Simulation summary

crystal	symmetry	experimental value	method	V/N [Å³ per atom]
PtNi2CoSi8	P4/mmm, No. 123	-	r²SCAN	13.5
Cs2La6Ge5Se7	P1	-	r²SCAN	33.0
Ca10O25As6	P-6, No. 174	-	r²SCAN	14.2
MgCa2Se2F2	R-3m, No. 166	-	r²SCAN	19.0
Al2Ag6Zr	I4/mmm, No. 139	-	PBEsol	16.9
Mo9Se11	P63/m, No. 176	volume = 23.29 Å³/atom (293 K, diffraction)	r²SCAN	24.1
AgCaCl3	R3c, No. 161	-	r2SCAN+rVV10	25.2
Al6CsO2N5	I-42m, No. 121	-	r2SCAN+rVV10	12.9
La6CuW2O13Cl5	P-1	-	r2SCAN+rVV10	15.3
Pt5Y3Se	Pmmn, No. 59	-	r²SCAN	19.7
Al4In8SbAs11	P1, No. 1	-	r2SCAN+rVV10	26.6
Al2GaCsAs2Te2	R3m, No. 160	-	HSE06+D3	28.5
BaSrAs	R-3m	-	vdW-DF-cx	46.3
Pd9BaCs5Se12	Cmme, No. 67	-	r²SCAN	28.9
Mn5O8	C2/m, No. 12	volume = 10.42 Å³/atom (diffraction)	r²SCAN	10.3
Sn16Zn16As8P23N	P2, No. 3	-	r2SCANh	22.8